DFT results

Experimentally, unstrained LiNbO3 (R3c) has an optical gap of 3.85 eV (single crystal, congruent composition, absorption edge at 322 nm). At the HSE06@PBE level, paraelectric LiNbO3 (R-3c) (+1% biaxial strain in the (0001) plane) shows a calculated bandgap of 4.41 eV. Experiment gives Se0.5Te0.5 (alloy, P3121) an optical gap of 0.75 eV (approximate, nominal composition, optical absorption). According to r2SCAN, TeSe (Imma) has a calculated bandgap of 0.00 eV. At the HSE03 level, LaAgTi2O6 (P4/mmm) shows a calculated bandgap of 3.05 eV. According to HSE03, BaSrZr2O6 (Amm2) has a calculated bandgap of 4.51 eV. At the HSE06@PBE level, Ba3ZrHf2O9 (P4/mmm) (+0.5% equibiaxial strain in (001)) shows a calculated bandgap of 5.18 eV. At the AM05 level, lead titanium oxide (R3m) (at the lattice parameters of BaTiO3) shows a calculated bandgap of 2.45 eV. Experimentally, CoPt (P4/mmm) at ambient pressure has a band gap of 0 eV (metallic, no gap). According to PBEsol, CoPt (R-3m) (at 4 GPa) has a calculated bandgap of 0.00 eV. At the PBE level, SnGe5 (Imm2) (+2.4% equibiaxial strain in (100)) shows a calculated bandgap of 0.00 eV. At the LDA level, SnPtSe4 (P2/m) (+0.5% equibiaxial strain in (100)) shows a calculated bandgap of 0.18 eV. At the HSE06@PBE level, SnSiO4 (Ima2) shows a calculated bandgap of 4.32 eV. According to r2SCAN+rVV10, Cd2ZnS3 (Imm2) has a calculated bandgap of 1.75 eV. According to PBEsol, Ti2NbVO8 (Immm) ((010)-plane biaxial strain: -2.4%, cell clamped out of plane) has a calculated bandgap of 0.00 eV. According to PBE, inverse spinel dimagnesium titanate (Imma) has a calculated bandgap of 2.63 eV. According to HSE06@PBE, zinc-blende tin monocarbide (uniaxial [110] strain of +1.6%, laterally clamped) has a calculated bandgap of 1.40 eV. At the r2SCAN level, Nb2WGe6 (C222) shows a calculated bandgap of 0.00 eV. At the HSE06@PBE level, InGa5P3As3 (Pm) shows a calculated bandgap of 1.63 eV. According to HSE06, tetragonal lanthanum oxide fluoride has a calculated bandgap of 6.46 eV. According to PBEsol, SnPb3Se2Te2 (C2/m) has a calculated bandgap of 0.15 eV. When Mg0.5Zn0.5O (alloy) is measured, the band gap is 4.5 eV (film, metastable solid solution). At the PW91 level, MgZnO2 (P3m1) (+1.6% equibiaxial strain in (0001)) shows a calculated bandgap of 1.61 eV. In the lab, TiO2 (anatase, I41/amd) at ambient pressure shows a band gap of 3.2 eV. At the GW (G0W0 from PBE) level, anatase (titania) (at 2 GPa) shows a calculated bandgap of 3.58 eV. According to PBE, MnCoPd3Pt3 (Pmm2) (strained +2.25% in shear between [010] and [100]) has a calculated bandgap of 0.00 eV. According to HSE03, GeSiN2O (Cm) (-1.5% equibiaxial strain in (001)) has a calculated bandgap of 5.06 eV. In the lab, HgBr2 (Cmc21) shows a band gap of 3.5 eV (end member of Hg(BrxI1-x)2). According to rev-vdW-DF2, HgBr2 (P42/nmc) has a calculated bandgap of 1.17 eV. According to GW (G0W0 from PBE), AlB2N3 (Cm) (at 12 GPa) has a calculated bandgap of 4.32 eV.